Benchmark for K2LiBO3 (C2)

Volume
- calculated, DFT (PBE): 14.12 Å³/atom
- calculated, hybrid DFT (HSE06): 13.71 Å³/atom
- calculated, DFT (r2SCAN): 13.48 Å³/atom
- calculated, the RPA on the volume (on PBEsol's orbitals): 13.59 Å³/atom
- expt.: 13.66 Å³/atom (diffraction)

Density
- calculated, DFT (r2SCAN): 2.53 g/cm³
- calculated, hybrid DFT (HSE06): 2.49 g/cm³
- calculated, DFT (PBE): 2.42 g/cm³
- expt.: 2.5 g/cm³ (single crystal, calculated from the measured cell, X-ray diffraction)